Q: What does PBEsol give for rhombohedral SSbSc<sub>2</sub> in R-3m, no. 166 (remark: without LO-TO splitting)?
A: The top optical phonon is 309 cm⁻¹.

Q: What does r²SCAN+D3(BJ) give for tetragonal magnesium cadmium zinc selenide (Mg<sub>2</sub>CdZnSe<sub>4</sub>) in P-4m2, no. 115 (+1% biaxial strain in the (110) plane)?
A: The mean electronic relative permittivity is 5.215 and the long-wavelength refractive index (mean over directions) is 2.284.

Task: estimate the PET-OMAD-S (machine-learned potential) result for orthorhombic Hg<sub>3</sub>STe<sub>2</sub> in Imm2, no. 44.
Answer: shear modulus (Hill average) 12.86 GPa, Young's modulus (Hill average) 35.21 GPa, Poisson's ratio (Hill average) 0.369, longitudinal speed of sound in a polycrystal 2.803 km/s, transverse speed of sound in a polycrystal 1.279 km/s and elastic Debye temperature 136.2 K

Q: What does PBEsol give for tetragonal potassium lithium zinc selenide (KLiZnSe<sub>2</sub>) in I-4m2, no. 119?
A: The volume is 22.6 Å³ per atom.

Q: What does MS-PBEl give for tetragonal LaTiAu<sub>2</sub>Ga intermetallic in I-4m2, no. 119?
A: The density of states within about 0.2 eV of the Fermi level is 0.767 states/eV per atom.

Task: estimate the EAM (force field) result for triclinic TaMoW<sub>8</sub> intermetallic in P-1, no. 2 (remark: without LO-TO splitting).
Answer: top optical phonon 244 cm⁻¹

Task: estimate the MACE-MPA-0 (machine-learned potential) result for orthorhombic BrCl<sub>3</sub>PdTl<sub>2</sub> in Amm2, no. 38 (-0.8% uniaxial strain along [001]).
Answer: energy relative to the unstrained cell 0.086 meV/atom and uniaxial stress, positive in tension -0.094 GPa

Q: What does PBEsol give for CsLiSnS2 in C2/m?
A: The mean electronic relative permittivity is 5.405 and the long-wavelength refractive index (mean over directions) is 2.325.

Task: estimate the PBEsol result for SnGe3 in R-3m (+3% uniaxial strain along [11-20]).
Answer: volume 26.1 Å³ per atom

Task: estimate the r2SCAN result for hexagonal LuTiAl<sub>6</sub> intermetallic in P-6m2, no. 187.
Answer: resistivity at 300 K 46.6 μΩ cm

Task: estimate the PBEsol on HSE06 bands + spin-orbit coupling result for tetragonal magnesium mercury sulfide (MgHgS<sub>2</sub>) in P-4m2, no. 115 (-3% uniaxial strain along [100]).
Answer: electron mobility at 300 K (mean over directions) 198.2 cm²/(V s), electron mobility at 300 K (along the stress) 184.5 cm²/(V s) and electron mobility at 300 K (across the stress, on average) 205.0 cm²/(V s)

Q: What does r2SCAN give for rhombohedral hafnium silicide (Hf<sub>5</sub>Si) in R32, no. 155 (on the lattice of Ti5Si)?
A: The mean distance to the nearest neighbour is 2.735 Å and the mean distance from the Hf site to its first shell of neighbours is 2.811 Å.

Q: What does vdW-DF3-opt1 give for trigonal Ge<sub>3</sub>S<sub>2</sub>Se<sub>2</sub>Te<sub>2</sub> in P3m1, no. 156 (on the lattice of Hf3S2Se2Te2)?
A: The density of states within about 0.2 eV of the Fermi level is 0.540 states/eV per atom.

Q: What does AM05 give for MgLaScIn in F-43m?
A: The lowest optical phonon at the zone centre (negative if imaginary) is 123.8 cm⁻¹.

Q: What does r2SCAN give for rhombohedral Ba<sub>2</sub>CoGa intermetallic in R3m, no. 160 (+1% uniaxial strain along [11-20])?
A: The calculated band gap is 0.00 eV.

Q: What does HSE06 give for CuBS2 in I-42d (+0.5% uniaxial strain along [110])?
A: The calculated band gap is 2.76 eV.
In experiments on unstrained CuBS2 (I-42d), the band gap is 3.61 eV (powder, UV-Vis diffuse reflectance).